Computed values

AgMgInS₃ in Cm, no. 8 by GGA-PBEsol -> lowest ω_opt(Γ) (< 0 if imaginary) 39.19 cm^-1
La₄Al₄SeS in C2/m, no. 12 by HSE -> theoretical band gap 0.00 eV
Sc₂GeS₄ in C2/m, no. 12 by GGA-PBEsol -> lowest ω_opt(Γ) (< 0 if imaginary) 62.34 cm^-1
CuAg₇S₄ in Cm, no. 8 by rVV10 (remark: doubtful: the cell and its end members may not have kept one structure) -> ΔE_mix vs. C2/m Cu₂S and C2/m Ag₂S -14.48 meV atom⁻¹
YScAg in I4mm, no. 107 by r²SCAN -> cell length a 3.465 Å, cell parameter along the c axis 12.27 Å, theoretical density 5.449 g cm⁻³, average nearest-neighbor distance ⟨dNN⟩ 2.999 Å
La₃In₂Ga in P-3m1, no. 164, under uniaxial strain of +1.5% in the [11-20] direction, other dimensions fixed by GGA-PBEsol -> density of states within about 0.2 eV of the Fermi energy 0.630 states/eV per atom, total energy per atom referenced to zero strain 1.922 meV atom⁻¹, uniaxial tensile stress (negative in compression) 1.388 GPa
cubic CdTe, shear strain of +0.75% between the [110] and [001] directions by sX-LDA -> theoretical Eg^dir 1.160 eV [experiment: unstrained CdTe (F-43m): band gap = 1.44 eV (298 K)]
Cr2Ni in Fmmm by r²SCAN -> enthalpy of formation 0.24 eV atom⁻¹
ScZr₃Al₂ in P-4m2, no. 115 by MACE-MPA-0 (machine-learned potential) -> bulk elastic modulus 86 GPa
ZrTa₂C in Cmmm, no. 65 by vdW-DF-cx -> enthalpy of formation -0.47 eV atom⁻¹
Au₃AsSe₄ in P-43m, no. 215 by GGA-PBEsol (remark: without LO-TO splitting) -> highest-frequency Γ mode without LO–TO splitting 186 cm^-1
TiPtAl2 in P4/mmm, on the lattice of TiCuAl2 by GGA-PBEsol -> density of states within about 0.2 eV of the Fermi energy 0.500 states/eV per atom, mean carrier speed at the Fermi energy 4.755 10⁵ m/s
AgIn₂AsS₂ in I-4m2, no. 119, under 1 GPa pressure by r²SCAN -> theoretical Eg^dir 0.288 eV
Ti₄WRu₃ in P4/mmm, no. 123 by LDA+SOC -> theoretical band gap 0.00 eV
In2S in P-3m1 by GGA-PBEsol -> V/N 24.3 Å³ per atom
AuRhS₂ in R-3m, no. 166 by HSE -> theoretical band gap 1.68 eV
La₄SnSeS₂ in I-4m2, no. 119 by PET-OMat-S (machine-learned potential) -> Voigt–Reuss–Hill shear modulus 32.40 GPa, Young's modulus (Voigt–Reuss–Hill average) 83.23 GPa, Γ-point frequency of the computational cell's topmost phonon branch 245.2 cm^-1, ΔE_mix vs. I4/mmm La₄SnSe₃ and I4/mmm La₄SnS₃ 0.871 meV atom⁻¹, VRH Poisson's ratio 0.284, speed of sound (longitudinal, polycrystalline) 4.277 km s⁻¹
ordered Sc₀.₅Al₀.₅N in P4/mmm, no. 123, under biaxial strain of +1.6% in the (001) plane, other dimensions fixed by HSE -> theoretical Eg^dir 1.872 eV
ordered ZnS₀.₂₅Te₀.₇₅ in I-42m, no. 121 by GGA-PBEsol (remark: doubtful) -> static dielectric constant κ 11.3
cubic ScN, +4.5% [111] uniaxial strain by PET-MAD-S 1.6 (machine-learned potential) -> V/N 11.6 Å³ per atom [experiment: unstrained ScN (Fm-3m): volume = 11.39 Å³/atom (diffraction)]
ordered Ta₃.₅Nb₀.₅Pt in Amm2, no. 38 by MACE-MPA-0 (machine-learned potential) -> V/N 17.6 Å³ per atom
Sn₆STe₅ in C2/m, no. 12, at the lattice parameters of Pb₆STe₅ by GGA-PBEsol -> average nearest-neighbor distance ⟨dNN⟩ 3.122 Å, average distance from the Sn site to its 6 nearest neighbors 3.178 Å
NaYRuH₆ in F-43m, no. 216 by r²SCAN -> V/N 9.5 Å³ per atom
CaYAg₂Ge₂ in P-3m1, no. 164 by r²SCAN -> V/N 21.7 Å³ per atom